Calculated properties

HgCd₂S₃ in P3m1; Stillinger-Weber (force field); cell volume per atom: 25 Å³/atom
rock-salt CaTe in Fm-3m, at 0.5 GPa; DFT-PBE; computed band gap: 1.4 eV; vs experiment: CaTe (Fm-3m) at ambient pressure: optical gap 4.1 eV
KSnSb in P6₃mc; DFT-HSE06; computed lowest direct band-gap energy E_dir: 0.823 eV
AlBAs₂ in P-4m2; DFT (LDA); computed band gap: 0.6 eV
antifluorite Rb₂S in Fm-3m, +2.25% strain along [001], no Poisson relaxation; DFT-r2SCAN; average nearest-neighbour interatomic distance: 3.392 Å; shortest S–neighbor distance in the first coordination shell: 3.392 Å; d_max from S to its first coordination shell: 3.392 Å
cubic diamond (C), (001) in-plane biaxial strain of +2%, no out-of-plane cell relaxation; HSE06@PBE; computed band gap: 4.6 eV; vs experiment: unstrained C (diamond, Fd-3m): band gap 5.48 eV (0 K)
RhCuAl₄ in I422; SevenNet-l3i5 (machine-learned potential); formation enthalpy: -0.5 eV per atom
La₂Se₂S in P-3m1; DFT-PBEsol (remark: doubtful: it relaxed to a cell whose proportions differ from the given one's by over 8%); cell volume per atom: 27 Å³/atom
C15 HfZn₂; DFT-PBE; cell volume per atom: 16 Å³/atom; vs experiment: volume 16.34 Å³/atom (diffraction)
L12 Pd₃Sn; DFT-PBEsol (remark: without LO-TO splitting); highest-frequency Γ mode without LO–TO splitting: 207 cm⁻¹
WMoSi4 in P4/mmm; DFT-PBEsol; near-Fermi-level density of states (DOS, window half-width ≈ 0.2 eV): 0.086 states/eV per atom; isotropic shear modulus μ (Hill approximation): 193.4 GPa; Hill Young's modulus E_H: 451.7 GPa; elastic tensor component C11: 425.9 GPa; elastic tensor component C12: 127.7 GPa; elastic tensor component C13: 98.32 GPa
YNi₂Si₂ in I4/mmm; DFT-PBEsol; cell volume per atom: 15 Å³/atom; vs experiment: volume 14.97 Å³/atom (diffraction)